Q: What does rSCAN give for face-centered cubic Ru (biaxial ε∥ = -1%, (111) plane)?
A: The calculated band gap is 0.0 eV.
Experimentally, unstrained Ru (hexagonal, P63/mmc) has a band gap of 0 eV (a metal, no gap).

Q: What does PBEsol+SOC give for hexagonal ErSH (space group P-6m2)?
A: The magnetic moment per atom is 0.9 μ_B/atom.

Task: estimate the PBEsol+DMFT result for monoclinic CoTeCl (space group P2_1/m).
Answer: largest long-lived d-shell local moment in the paramagnetic state 0.036 μB and max. d-shell μ_inst 1.356 μB

Task: estimate the SevenNet-0 (machine-learned potential) result for tetragonal AlKMg2Te4 (space group I-42m) (remark: doubtful: it relaxed to a cell whose proportions differ from the given one's by over 8%; without LO-TO splitting).
Answer: highest optical phonon frequency at Γ 290 cm-1

Q: What does CHGNet 0.3.0 (machine-learned potential) give for TiHf2VO8 (space group C222) (+2% biaxial strain in the (100) plane)?
A: The strain energy per atom is 4.505 meV atom⁻¹ and the mean biaxial stress (tension positive) is 2.930 GPa.

Task: estimate the DFT-PBEsol result for Hf3TaC4 (space group Pm-3m).
Answer: atomic volume 12 Å^3/atom

Task: estimate the B3LYP result for BBr3 (space group P63/m) (at 8 GPa).
Answer: calculated direct band gap 4.678 eV

Task: estimate the DFT-PBEsol result for orthorhombic Cd3SiO (space group Imma) (at the lattice parameters of Ca3SiO).
Answer: DOS near EF (about ±0.2 eV) 0.209 states/eV per atom

Q: What does vdW-DF2 give for ZrInAl2 (space group P4/mmm)?
A: The ΔEf is -0.2 eV atom⁻¹.

Q: What does DFT (r2SCAN) give for rhombohedral Al7PAs2Sb4 (space group R3m)?
A: The calculated direct band gap is 0.750 eV.

Task: estimate the PET-MAD-S 1.6 (machine-learned potential) result for tetragonal IrRhSrGe2 (space group I-4m2).
Answer: Hill-averaged shear modulus GH 61.89 GPa, aggregate Young's modulus Y (VRH) 149.7 GPa, second-order elastic constant C11 195.0 GPa, second-order elastic constant C12 65.82 GPa, second-order elastic constant C13 49.54 GPa and second-order elastic constant C33 99.48 GPa

Q: What does hybrid DFT (HSE06) give for Ba2IrRhBi2F2 (space group P-4m2)?
A: The calculated band gap is 0.0 eV.

Task: estimate the DFT (r2SCAN) result for cubic ordered Mg0.25Zn0.75Se (space group P-43m) (at the lattice parameters of MgZn3Po4).
Answer: electron effective mass m* 0.10 m_e

Task: estimate the DFT-PBEsol result for In3AlAs2Sb2 (space group Pmm2).
Answer: calculated band gap 0.0 eV

Task: estimate the rev-vdW-DF2 result for PtNb2S6 (space group C2/m) (at 2 GPa).
Answer: atomic volume 18 Å^3/atom

Q: What does r2SCAN+rVV10 give for trigonal TiZrSe2Te2 (space group P3m1) (P = 1.5 GPa)?
A: The DOS near EF (about ±0.2 eV) is 0.275 states/eV per atom.

Q: What does DFT (r2SCAN) give for YCuAl4Ge2 (space group R-3m)?
A: The atomic volume is 19 Å^3/atom.

Task: estimate the PET-OMat-S (machine-learned potential) result for trigonal Ga2TaZr3 (space group P-3m1).
Answer: second-order elastic constant C44 48.61 GPa, ν_VRH 0.316, longitudinal wave velocity of the polycrystalline aggregate 4.638 km s⁻¹, transverse elastic wave velocity in the polycrystal 2.405 km s⁻¹ and θD from elastic constants 298.5 K

Task: estimate the HSEsol result for tetragonal ZnNi2Hf (space group P4/mmm).
Answer: calculated band gap 0.0 eV

Task: estimate the hybrid DFT (HSE06) result for tetragonal SnCu5Mg (space group P4/mmm) (at the lattice parameters of MgPt5Sn).
Answer: DOS near EF (about ±0.2 eV) 0.351 states/eV per atom

Task: estimate the AM05 result for γ′-AlNi3 (space group Pm-3m) (biaxial ε∥ = -2%, (001) plane).
Answer: DOS near EF (about ±0.2 eV) 0.961 states/eV per atom, avg. Fermi velocity vF 2.308 10⁵ m/s, spin polarization around the Fermi energy -33.07 % and largest on-site spin moment 0.218 μB
Experimentally, unstrained AlNi3 (cubic Cu3Au type (L1_2), Pm-3m) has an ordered moment of 0.075 μB (for Ni, magnetisation).

Q: What does rev-vdW-DF2 give for SnSSe (space group P2) (remark: doubtful: it relaxed to a cell whose proportions differ from the given one's by over 8%)?
A: The ΔEf is -0.3 eV atom⁻¹.

Task: estimate the hybrid DFT (HSE06) result for monoclinic Au2Ni (space group C2/m) (P = 8 GPa).
Answer: DOS near EF (about ±0.2 eV) 0.252 states/eV per atom, spin polarization around the Fermi energy -18.45 % and largest on-site spin moment 0.937 μB

Task: estimate the vdW-DF2 result for V3Se2Te4 (space group P-6m2) (remark: doubtful: it includes the strain energy of another functional's geometry).
Answer: ΔEf -0.3 eV atom⁻¹